Calculated properties

SrTl2P2 in C2/m by DFT-r2SCAN => electronic DOS in a window of about ±0.4 eV centered on the Fermi energy 0.054 states/eV per atom, highest zone-center phonon frequency of the computed cell 273.9 1/cm
HfIrSn in F-43m by DFT-PBEsol => lowest zone-center optical phonon frequency (negative if imaginary) 141.4 1/cm, λ_e-ph 0.730, conduction-electron mean free path at 300 K 2.124 nm
ordered Cs₀.₇₅Rb₀.₂₅CN in Fmm2 by MACE-MPA-0 (machine-learned potential) => highest zone-center phonon frequency of the computed cell 2127 1/cm, RbCN–CsCN mixing energy (Pmmn endmembers as reference) 3.119 meV/atom
Au3VSe4 in P-43m by DFT-r2SCAN => CBM effective mass 1.68 m_0
V6PtIn in Pm-3 by DFT-HSE06 => calculated VBM–CBM gap 0.0 eV
ordered Cs₁.₅KLi₀.₅Sb in R-3m by DFT-PBEsol => calculated VBM–CBM gap 1.0 eV
TaNb₂Mo₂Rh in I4mm by DFT (LDA) => electronic DOS in a window of about ±0.4 eV centered on the Fermi energy 0.711 states/eV per atom
ScGe₂ in Cmcm, (001) in-plane biaxial strain of -1% by r2SCAN+D3(BJ) => calculated VBM–CBM gap 0.0 eV [experiment: unstrained ScGe2 (Cmcm): band gap = 0 eV (a metal, no gap)]